Computed values

Formula & Space group & Case & experiment & Functional & Result \\
\hline
F$_4$Mn & P$\bar{1}$, No. 2 & - & - & r²SCAN+U & volume per atom 11.7 A^3/atom \\
O$_4$SrW & I4$_1$/amd, No. 141 & - & - & DFT (PBE) & volume per atom 17.4 A^3/atom \\
BiK & P2$_1$/c, No. 14 & - & - & r2SCAN meta-GGA & volume per atom 41.4 A^3/atom \\
KOs2O5F & I41md & - & - & r²SCAN+rVV10 & magnetic moment 0.00 μ_B/atom \\
Fe$_3$SiTi$_2$ & P6$_3$/mmc, No. 194 & - & Fe3SiTi2 (alloy, P63/mmc): formation enthalpy = -335.4 kJ/mol (isoperibolic calorimetry) & r2SCAN meta-GGA & ΔH$_f$ -0.48 eV per atom \\
B$_6$Co$_2$La$_2$Ni$_5$ & C2/m, No. 12 & - & - & DFT (PBE) & ΔH$_f$ -0.38 eV per atom \\
LuRu3Si2 & P6/mmm & - & - & r2SCAN meta-GGA & largest local moment 0.33 Bohr magnetons; μ_0M_s 0.12 T; Fermi-level spin polarization magnitude 20 %; energy of the lowest non-ferromagnetic order relative to the ferromagnetic state 3 meV per magnetic atom \\
La6Pd7Bi6 & Cm & - & - & r2SCAN meta-GGA & average electronic DOS on the emptier side of E$_F$ 0.45 per eV per atom \\
ScNiAs & Pnma & - & - & r2SCAN meta-GGA & density ρ 6.52 g/cc; energy above the lowest-energy combination of other phases -28 meV atom⁻¹; energy of cohesion 4.94 eV per atom; density of states at the Fermi level 0.05 per eV per atom \\
TlBiO2 & I-4 & - & - & r²SCAN+rVV10 & density ρ 9.64 g/cc; energy above the lowest-energy combination of other phases -14 meV atom⁻¹; energy of cohesion 3.76 eV per atom \\
Cr$_2$MgO$_7$ & C2, No. 5 & - & - & r²SCAN+U & ΔH$_f$ -1.93 eV per atom \\
Cu$_3$O$_6$Sc & R$\bar{3}$m, No. 166 & - & - & r2SCAN meta-GGA & magnetic moment 0.00 μ_B/atom \\
LiBeN & P213 & - & - & r2SCAN meta-GGA & bulk modulus B$_0$ 121 GPa \\
Rb3SbBrCl5 & P1 & no spin & - & r²SCAN+rVV10 & ΔH$_f$ -1.75 eV per atom \\
Cl$_2$Mg$_2$S & P$\bar{3}$m1, No. 164 & - & - & HSE06 hybrid DFT & calculated minimum direct energy gap 5.40 eV \\
HfRuTe & F-43m & - & - & DFT (PBE) & density ρ 10.82 g/cc; energy above the lowest-energy combination of other phases 72 meV atom⁻¹; energy of cohesion 5.79 eV per atom; density of states at the Fermi level 0.01 per eV per atom \\